- CoPd3Ni4 (No. 139): SevenNet-l3i5 (machine-learned potential) incompressibility 194 GPa
- TaMoSe3Te (No. 25), Fe_Mo defect (next to 4 Se and 2 Te), with 12.5% iron: HSE06 degree of spin polarisation around EF 5.00 %, total magnetization of the cell 2.081 μB, highest spin magnetic moment among all atomic sites 2.966 μB
- Hf2TiNbSi8 (C222), neutral Si vacancy (next to 2 Hf, 9 Si and 3 Ti), 36-atom cell, from the pure elements: r²SCAN energy of formation 2.11 eV
- La3Pd2Ge4 (No. 12): PET-MAD-S 1.6 (machine-learned potential) mean atomic volume 23.0 Å3/atom
- (010) Zr2Ti3Ge4 surface (No. 14), 6.9 Å slab: HSE06 work function 3.21 eV
- CaZnAl, (100) thin film, thickness t ≈ 9 Å (ordered-cell indices): PBEsol work function 3.72 eV
- Rb2PdBr2ClI (No. 38): r²SCAN mean atomic volume 38.2 Å3/atom
- Y2Cu3Zn4Al (No. 115), Pb_Al defect, 1/4 substitution: HSEsol electronic DOS in a window of about ±0.4 eV centered on the Fermi energy 0.437 states/eV per atom
- VMoSi (P-62m), (10-10) surface, 17.2 Å film: LDA (remark: doubtful: it includes the strain energy of another functional's geometry) specific surface energy 2.97 J m-2
- ZrPt6Cu (No. 123), neutral V_Zr defect, 32 atoms/cell: HSE06 electronic DOS in a window of about ±0.4 eV centered on the Fermi energy 0.675 states/eV per atom
- Na2TaVSe4 (P-6m2), (11-20) surface, 8.6 Å film: vdW-DF net spin moment 0.25 μB per atom
- Ra2GeO4 (No. 139): r²SCAN formation energy from the elements -2.42 eV per atom
- In4Ga3P2As5 (No. 8): r²SCAN lattice constant a 7.171 Å, b 4.140 Å, c-axis lattice parameter 23.93 Å
- PtCu4Ga (P-3m1), (11-20) surface, 8.3 Å film: r²SCAN work function 4.89 eV
- (10-10) Sr2RhGa6 surface (No. 164), 5.2 Å slab: PBEsol+DMFT largest long-lived d-shell local moment in the paramagnetic state 0.000 μB, maximum instantaneous local moment of a d shell 1.138 μB, quasiparticle mass enhancement 1/Z 1.007
- (010) Y6CSe5 surface (No. 12), 5.9 Å slab: LDA electronic DOS in a window of about ±0.2 eV centered on the Fermi energy 0.680 states/eV per atom
- Ba4Mg5La (No. 123): r²SCAN lattice constant a 4.280 Å, c-axis lattice parameter 21.64 Å, calculated density 3.392 g/cm^3, average nearest-neighbour interatomic distance 3.679 Å, smallest interatomic separation 3.455 Å
- ordered Na0.75Li0.25HSe (No. 3): PET-OMAD-S (machine-learned potential) mean atomic volume 22.5 Å3/atom
- Mn2CoSi (No. 139): r²SCAN (remark: doubtful: the cell may not be fully relaxed) electronic DOS in a window of about ±0.4 eV centered on the Fermi energy 0.600 states/eV per atom
- Ba2BiTaO6 (No. 12): HSE06 calculated maximum gap around the Fermi energy 3.541 eV, calculated HOMO-LUMO gap 3.541 eV; vs measured: Ba2BiTaO6 (R-3): band gap 3.2 eV (film, 40 nm, optical absorption)
- CaMgSc4O8 (R3m), Ti substituting for Sc (4-fold site), 1 in 16: r²SCAN (remark: doubtful: the run may have ended in a false, metastable or unconverged electronic or spin state) substitution energy E_sub 2.32 eV
- IrNi6Ag (No. 69): r²SCAN lattice constant a 5.261 Å, b 7.013 Å, c-axis lattice parameter 10.36 Å, calculated density 11.34 g/cm^3, average nearest-neighbour interatomic distance 2.455 Å, mean Ag–neighbor distance (12 nearest neighbors) 2.611 Å
- Nb2Cr3C2 (No. 12): r2SCAN+rVV10 electronic DOS in a window of about ±0.4 eV centered on the Fermi energy 0.594 states/eV per atom
- L10 TaIr: HSE06 (remark: doubtful: it includes the strain energy of another functional's geometry) formation energy from the elements -0.72 eV per atom
- KBr3 (potassium tribromide) (No. 166), (11-20) face, 10.6 Å slab: LAK electron affinity 4.01 eV
- Sc2ZrAl6 (P6/mmm), Ta substituting for Zr, 1 in 6: LDA (remark: doubtful: it includes the strain energy of another functional's geometry) substitution energy E_sub 1.40 eV
- double perovskite Ba2YSbO6, Hf_Y defect, 1/4 substitution: AM05 (remark: doubtful) total magnetization of the cell 0.004 μB, highest spin magnetic moment among all atomic sites 0.000 μB
- MnFeGe (No. 59), Co_Fe defect, 1/8 substitution: r2SCAN+rVV10 (remark: doubtful: it includes the strain energy of another functional's geometry) substitution energy E_sub 0.06 eV
- Cs2MgPb (No. 63), neutral V_Cs defect, 32-atom simulation cell, with respect to the elemental phases: HSE06 (remark: doubtful: it includes the strain energy of another functional's geometry) energy of formation 1.07 eV
- (100) Ni2CuIn surface (No. 119), 9.3 Å slab: r²SCAN average nearest-neighbour interatomic distance 2.535 Å, z_max − z_min of the slab's atomic positions 7.899 Å, smallest interatomic separation 2.479 Å
- YPd4Ga8 (No. 12), neutral V_Pd defect, 26-atom simulation cell, with respect to the elemental phases: HSE06 (remark: doubtful: it includes the strain energy of another functional's geometry) energy of formation 1.66 eV
- AgGaTe2 (silver gallium ditelluride) (No. 31): LDA electronic DOS in a window of about ±0.4 eV centered on the Fermi energy 0.148 states/eV per atom